Calculated properties

Compound, Symmetry, Method, Volume per atom [A^3/atom], experiment
Ni2Os(CN)6, P-31m, GGA-PBEsol, 12, -
RbLiZnCl4 (rubidium lithium zinc chloride), "I-4, #82", r2SCANh, 29, -
Mg4NiSiH4, "Amm2, #38", r²SCAN, 13, -
manganese sesquioxide, "Immm, #71", r²SCAN, 11, Mn2O3 (Ia-3): volume 10.44 Å³/atom (diffraction)
Ba2CrRuO6 (barium chromium ruthenium oxide), "R-3m, #166", r²SCAN, 14, -
RbAuBr2 (rubidium gold bromide), "R-3m, #166", r2SCAN+rVV10, 32, -
Ti2FeN, P63/mmc, r²SCAN, 12, -
K2CdGeO4, "I-4, #82", r²SCAN, 17, -
phosphorus, "Pm-3m, #221", GGA-PBE, 15, "P (Cmce): volume 19.03 Å³/atom (293 K, diffraction)"
chromium oxybromide, "Pmmn, #59", r2SCAN+U+rVV10, 17, volume 17.40 Å³/atom (diffraction)
BaLu2ZnO5, P4mm, r2SCANh, 14, -
NiVO(PO4), C2/c, r2SCAN+U, 11, -